Computed values

## orthorhombic Ag3Cu3Pt2La4 (space group Fmm2)
r2SCAN+rVV10 results
volume: 22.4 A^3/atom

## ScTaO4 (space group I-4m2), -2.25% uniaxial strain along [001]
DFT-PBEsol results
volume: 13.0 A^3/atom

## orthorhombic Ca4SeTe3 (space group Cmmm)
mBEEF results
volume: 31.8 A^3/atom

## monoclinic Bi4CaSrO8 (space group Cm)
HSE06+D3(BJ) results
volume: 16.7 A^3/atom

## SnTe (space group Cmcm)
r2SCAN+D3(BJ) results
volume: 38.0 A^3/atom
experiment: SnTe (Fm-3m): volume 31.55 Å³/atom (diffraction)

## trigonal SnInNaF6 (space group P312), (0001)-plane biaxial strain: -0.5%
SevenNet-0 (machine-learned potential) results
volume: 18.7 A^3/atom

## Zr2SSe2Te (space group Pm), +2.4% uniaxial strain along [001]
HSE06+D3(BJ) results
volume: 25.0 A^3/atom

## monoclinic Cu2ThK2S4 (space group C2/m), at 4.5 GPa
hybrid DFT (HSE06) results
volume: 21.4 A^3/atom

## orthorhombic PbSrAs (space group Cmcm)
DFT-PBEsol results
volume: 28.1 A^3/atom

## rhombohedral CoNiO2 (space group R-3m), (0001)-plane biaxial strain: +3.6%
HISS results
volume: 9.9 A^3/atom

## NaMgSbO4 (space group I-4), at 20 GPa
optB86b-vdW results
volume: 11.1 A^3/atom

## cubic AlCoIrZr (space group F-43m)
DFT (r2SCAN) results
volume: 15.1 A^3/atom

## rhombohedral Sr2BN2H (space group R-3m)
hybrid DFT (HSE06) results
volume: 18.7 A^3/atom

## rhombohedral NbTa4 (space group R-3m)
HSE03 results
volume: 18.1 A^3/atom

## BaSrCuAs2 (space group Cmc21)
hybrid DFT (HSE06) results
remark: doubtful: this method may have relaxed the cell to another structure than the given one
volume: 29.1 A^3/atom

## Sc2GaAlN4 (space group C2/m), at 2 GPa
PET-OMat-S+D3(BJ) (machine-learned potential) results
volume: 10.0 A^3/atom